[DFT-LDA] PtTiSe2Te2 (Pm, No. 6), 2D form, 1 layer (remark: doubtful): work function = 5.11 eV
[HSE03] SnGeTe2 (Cm, No. 8), (010) facet, 8.6 Å film: computed band gap = 0.75 eV
[PBE+D3(BJ)] tetragonal bismuth oxychloride, 2D form, 1 layer: mean distance to the nearest neighbour = 2.573 Å, height between the outermost atoms = 5.380 Å, lattice constant a = 3.866 Å
[SevenNet-0 (machine-learned potential)] indium gold oxide InAu3O2 (Pmma, No. 51): volume = 18.1 Å³/atom
[HSEsol] CaGa2P2 (P63/mmc), (11-20) surface, 7.7 Å film: ionization potential = 3.98 eV
[revPBE+D3(BJ)] Bi3Sb3Se2STe6 (Cm) (remark: doubtful: it includes the strain energy of another functional's geometry): energy of mixing from BiSbSeTe2 and BiSbSTe2 in the R3m structure = 2.797 meV/atom
[GGA-PBEsol] CaBAs (C2/m, No. 12), (010) facet, 5.3 Å film: work function = 3.23 eV
[PET-OMat-S (machine-learned potential)] hafnium titanium silicide HfTiSi2 (Pmc2_1, No. 26): volume = 16.1 Å³/atom
[GGA-PBEsol] CuSc2GeN4 (P-6m2, No. 187): lattice constant a = 3.394 Å, lattice constant c = 9.647 Å, density = 4.868 g/cm³, mean distance to the nearest neighbour = 2.006 Å, shortest distance between two atoms = 1.960 Å
[r2SCAN+rVV10] Ta3Mo2 (Fmmm): density of states within about 0.2 eV of the Fermi level = 0.778 states/eV per atom
[DFT-LDA] YAgTe2 (P-421m), (100) surface, 10.4 Å film: computed band gap = 0.50 eV
[DFT-LDA] FeB-type hafnium monosilicide: density of states within about 0.2 eV of the Fermi level = 0.235 states/eV per atom
[MACE-MPA-0 (machine-learned potential)] m-hafnium oxide: volume = 11.8 Å³/atom [observed: volume 11.53 Å³/atom (diffraction)]
[HSE06@PBE] Mo2WS3Se3 (Cm, No. 8): computed widest gap near the Fermi level = 1.267 eV, computed gap between filled and empty levels = 1.267 eV
[HSE06@PBE] Al3P2As (I-4m2), (100) surface, 3.9 Å film: ionization potential = 6.27 eV
[GGA-PBE] CsCl-type CoSi (Pm-3m), Ir substituting for Co, 1 in 16: substitution energy = 0.47 eV